Calculated properties

PET-OMat-S (machine-learned potential) gives SiWO5 [#38] an average volume per atom of 12.0 Å³ per atom.

RPBE gives Na2LiF3 [P-3m1] (-1% biaxial strain in the (0001) plane) an average volume per atom of 12.1 Å³ per atom.

r2SCAN gives Ga2MgC2 [#187] an average volume per atom of 13.5 Å³ per atom.

CHGNet 0.3.0 (machine-learned potential) gives GaAl3O6 [R3] (+0.8% biaxial strain in the (0001) plane) an average volume per atom of 9.1 Å³ per atom.

PBEsol predicts that Cs3As [Fm-3m] (at 2 GPa) has an average volume per atom of 36.8 Å³ per atom. In experiments on Cs3As (P63cm) at ambient pressure, the volume is 46.77 Å³/atom (293 K, diffraction).

PET-OMat-S (machine-learned potential) predicts that wurtzite AlSb has an average volume per atom of 30.2 Å³ per atom. In the lab, AlSb (F-43m) shows a volume of 28.86 Å³/atom (diffraction).

PET-MAD-S 1.6 (machine-learned potential) gives VTa3O10 [#81] an average volume per atom of 13.3 Å³ per atom.

PET-OMat-S (machine-learned potential) predicts that YBiSc8Ga2N12 [C2/m] has an average volume per atom of 12.1 Å³ per atom.

r2SCAN+D3(BJ) gives gray antimony (Sb) an average volume per atom of 30.5 Å³ per atom. Experiment gives Sb (R-3m) a volume of 29.96 Å³/atom (4 K, diffraction).

TPSS gives CsCl-type RuSc (under 4 GPa) an average volume per atom of 15.9 Å³ per atom. When RuSc (Pm-3m) at ambient pressure is measured, the volume is 16.43 Å³/atom (diffraction).

PBE+U predicts that GeSnO4 [F-43m] has an average volume per atom of 25.2 Å³ per atom.

PET-OMat-S (machine-learned potential) gives MnMg6LiO8 [#123] an average volume per atom of 9.6 Å³ per atom.

PBE gives B2 YRh [Pm-3m] (at 2 GPa) an average volume per atom of 19.9 Å³ per atom. Measurements on YRh (Pm-3m) at ambient pressure find a volume of 19.77 Å³/atom (diffraction).

r2SCAN predicts that γ-Sn3N4 has an average volume per atom of 13.2 Å³ per atom.

PBE predicts that ordered CoGe0.5Si0.5 [#4] has an average volume per atom of 11.7 Å³ per atom.

PBEsol predicts that NiSrO2 [#63] (alternating spin-up and spin-down (100) planes) has an average volume per atom of 13.7 Å³ per atom. In experiments on NiSrO2 (Cmcm), the volume is 14.34 Å³/atom (diffraction).

PBE predicts that Al2NiNb [#119] (uniaxial strain ε = +1% along [100]) has an average volume per atom of 14.8 Å³ per atom.

PET-OMat-S (machine-learned potential) gives Fe4Co3Pd [P4/mmm] an average volume per atom of 12.2 Å³ per atom.

CHGNet 0.3.0 (machine-learned potential) predicts that scheelite NbLaO4 has an average volume per atom of 14.5 Å³ per atom. As measured, NbLaO4 (C2/c) has a volume of 13.85 Å³/atom (diffraction).

PBEsol gives ordered MgS0.5Se0.5 [#115] (biaxially strained by -1% in the (001) plane) an average volume per atom of 24.2 Å³ per atom.

PBEsol predicts that NiPd2IrGe4 [#6] has an average volume per atom of 15.1 Å³ per atom.

SevenNet-0 (machine-learned potential) predicts that PrN [#225] (biaxially strained by +0.5% in the (001) plane) has an average volume per atom of 17.9 Å³ per atom. As measured, unstrained PrN (Fm-3m) has a volume of 17.07 Å³/atom (diffraction).

r2SCAN predicts that Ba2ZrPbO6 [Fm-3m] (-1.5% biaxial strain in the (111) plane) has an average volume per atom of 15.0 Å³ per atom.

PET-MAD-S 1.6 (machine-learned potential) gives SiGe [Imm2] an average volume per atom of 21.4 Å³ per atom.